DFT results

compound, space group, system, method, result, observed
AlB2-type scandium diboride, "P6/mmm, no. 191", -, r²SCAN, N(E) within ~0.2 eV of E_F 0.273 states/eV per atom; average v_F 6.379 10⁵ m/s, -
niobium diselenide (NbSe2), "P63/mmc, no. 194", "atomically thin sheet, 4L", LDA, workfunction 5.86 eV, NbSe2 (P63/mmc): work function 5.9 eV
NiCaPI, "R3m, no. 160", "atomically thin sheet, 3L", PBE+D3(BJ), energy of cleavage 0.40 J m-2, -
ordered Ga0.5Al0.5N, "P4/mmm, no. 123", -, GGA-PBEsol, unit cell dimension a 2.927 Å; c-axis length 4.143 Å; ρ 5.834 g/cm^3; average nearest-neighbor distance 2.070 Å; shortest interatomic distance d_min 2.070 Å, -